Calculated properties

1. NiPdCo (Imm2): SOGGA density of states within about 0.2 eV of the Fermi energy 0.917 states/eV per atom, mean Fermi speed 3.203 10⁵ m/s, electron spin polarization in an energy window around E_F -68.72 %, largest local spin magnetic moment μ_spin 1.860 μ_B
2. Pd5Cu2 (C2/m): PBEsol density of states within about 0.2 eV of the Fermi energy 1.234 states/eV per atom
3. NbPt2S4Se2 (C2/m): SCAN+rVV10 density of states within about 0.2 eV of the Fermi energy 0.460 states/eV per atom
4. BiIn2Cu (R3m), external pressure of 6 GPa: OFR2 density of states within about 0.2 eV of the Fermi energy 0.414 states/eV per atom, mean Fermi speed 9.335 10⁵ m/s
5. Al2Mn5C3 (R-3m): PBEsol density of states within about 0.2 eV of the Fermi energy 0.610 states/eV per atom, electron spin polarization in an energy window around E_F -17.96 %, largest local spin magnetic moment μ_spin 2.008 μ_B
6. TaN (P-62m), +1% uniaxial strain along [1-100]: r2SCAN (remark: doubtful: the average over energy may be far from the value at the Fermi level itself, and can even change the other way) density of states within about 0.2 eV of the Fermi energy 0.088 states/eV per atom
7. Ta6WSi (Pm-3): PBEsol density of states within about 0.2 eV of the Fermi energy 0.779 states/eV per atom, VRH shear modulus G 89.24 GPa, Young's modulus (Voigt–Reuss–Hill average) 235.6 GPa, stiffness matrix element C11 361.0 GPa, stiffness matrix element C12 146.9 GPa, stiffness matrix element C44 79.01 GPa
8. BaAg2Ge2 (I4/mmm), +1.6% uniaxial strain along [100]: r2SCAN density of states within about 0.2 eV of the Fermi energy 0.360 states/eV per atom, strain energy 1.387 meV per atom, longitudinal stress in uniaxial tension (+) or compression (−) 1.341 GPa
9. BaHgIn (C2/m): PBEsol density of states within about 0.2 eV of the Fermi energy 0.633 states/eV per atom
10. In3S4 (Cmmm): SCAN density of states within about 0.2 eV of the Fermi energy 0.132 states/eV per atom
11. Ca2FeMoO6 (P4/mmm): PBEsol (remark: doubtful) density of states within about 0.2 eV of the Fermi energy 0.336 states/eV per atom, electron spin polarization in an energy window around E_F -20.26 %, largest local spin magnetic moment μ_spin 3.074 μ_B; vs expt.: Ca2FeMoO6 (P21/c): ordered moment 4 μB (for Fe, neutron diffraction)
12. ZnCoTi6 (I4/mmm): HSE06 density of states within about 0.2 eV of the Fermi energy 0.562 states/eV per atom, electron spin polarization in an energy window around E_F 5.65 %, largest local spin magnetic moment μ_spin 1.804 μ_B
13. MoPd7Pt (Imm2): r2SCAN density of states within about 0.2 eV of the Fermi energy 0.827 states/eV per atom
14. IrNb5 (Cmmm), external pressure of 4 GPa: LDA (VWN) density of states within about 0.2 eV of the Fermi energy 0.598 states/eV per atom
15. NbSn2S6, 2D sheet: r2SCAN density of states within about 0.2 eV of the Fermi energy 0.203 states/eV per atom
16. CuPt5Ni4 (P4/mmm): PBEsol density of states within about 0.2 eV of the Fermi energy 1.370 states/eV per atom, electron spin polarization in an energy window around E_F -40.97 %, largest local spin magnetic moment μ_spin 0.739 μ_B
17. SnCu8 (I4/mmm): PBEsol density of states within about 0.2 eV of the Fermi energy 0.298 states/eV per atom, VRH shear modulus G 46.10 GPa, Young's modulus (Voigt–Reuss–Hill average) 125.5 GPa, stiffness matrix element C11 233.2 GPa, stiffness matrix element C12 85.68 GPa, stiffness matrix element C13 131.3 GPa
18. Al2Ir2FeMnTi2 (P-4m2), lattice parameters set to Hf2MnFeIr2Al2 values: rVV10 density of states within about 0.2 eV of the Fermi energy 0.611 states/eV per atom, electron spin polarization in an energy window around E_F -86.62 %, largest local spin magnetic moment μ_spin 1.188 μ_B, magnetocrystalline anisotropy energy (MAE, easy axis positive) -0.032 meV per atom, MAE density (easy axis if positive) -0.343 MJ/m³, orbital magnetic moment μ_L of the most magnetic species 0.077 μ_B
19. W2La2C3 (C2/m): SCAN density of states within about 0.2 eV of the Fermi energy 0.314 states/eV per atom
20. YV2Al4 (I4/mmm): r2SCAN density of states within about 0.2 eV of the Fermi energy 0.551 states/eV per atom
21. GaMn6Ge (P4/mmm), biaxially strained by +2% in the (100) plane: r2SCAN+rVV10 density of states within about 0.2 eV of the Fermi energy 0.689 states/eV per atom, electron spin polarization in an energy window around E_F -9.19 %, largest local spin magnetic moment μ_spin 3.847 μ_B, strain energy 4.391 meV per atom, average in-plane stress (tensile positive) 2.557 GPa
22. TaRuCoGa (F-43m), +1% biaxial strain in the (111) plane: r2SCAN density of states within about 0.2 eV of the Fermi energy 0.332 states/eV per atom, mean Fermi speed 3.858 10⁵ m/s, electron spin polarization in an energy window around E_F 96.57 %, largest local spin magnetic moment μ_spin 1.169 μ_B, orbital magnetic moment μ_L of the most magnetic species 0.047 μ_B, strain energy 3.689 meV per atom
23. LaIrSbO6 (P312), on the lattice of LaTaSbO6: vdW-DF-C09 density of states within about 0.2 eV of the Fermi energy 0.619 states/eV per atom, electron spin polarization in an energy window around E_F -53.61 %, largest local spin magnetic moment μ_spin 0.506 μ_B
24. Fe3InCd2 (P4/mmm): HSE06 density of states within about 0.2 eV of the Fermi energy 0.244 states/eV per atom, electron spin polarization in an energy window around E_F -13.40 %, largest local spin magnetic moment μ_spin 3.238 μ_B
25. Sc2Rb2Sb2S (I4/mmm): PBEsol density of states within about 0.2 eV of the Fermi energy 0.266 states/eV per atom
26. SrPd5Ge2 (Immm), +1.2% biaxial strain in the (001) plane: r2SCAN density of states within about 0.2 eV of the Fermi energy 0.411 states/eV per atom, strain energy 2.741 meV per atom, average in-plane stress (tensile positive) 2.068 GPa
27. Hg6Mg2Sr (Immm), lattice parameters set to SrMg2Zn6 values: HSE03 density of states within about 0.2 eV of the Fermi energy 0.333 states/eV per atom
28. In4LiY5 (P4/mmm), external pressure of 3 GPa: rMS-RPBEl density of states within about 0.2 eV of the Fermi energy 0.657 states/eV per atom
29. HgSnBi2 (Fm-3m), at 3 GPa: revTPSS (remark: doubtful) density of states within about 0.2 eV of the Fermi energy 0.637 states/eV per atom, mean Fermi speed 8.529 10⁵ m/s
30. Al2Ru3Si (Cmmm), biaxially strained by +1.5% in the (100) plane: PBEsol density of states within about 0.2 eV of the Fermi energy 0.601 states/eV per atom, strain energy 7.388 meV per atom, average in-plane stress (tensile positive) 6.315 GPa
31. Mn2Rh3Sb (P-3m1): AM05 density of states within about 0.2 eV of the Fermi energy 0.602 states/eV per atom, electron spin polarization in an energy window around E_F -6.34 %, largest local spin magnetic moment μ_spin 3.699 μ_B
32. Al5Ni4Ta (P4/mmm), biaxially strained by +1% in the (001) plane: LAK density of states within about 0.2 eV of the Fermi energy 0.401 states/eV per atom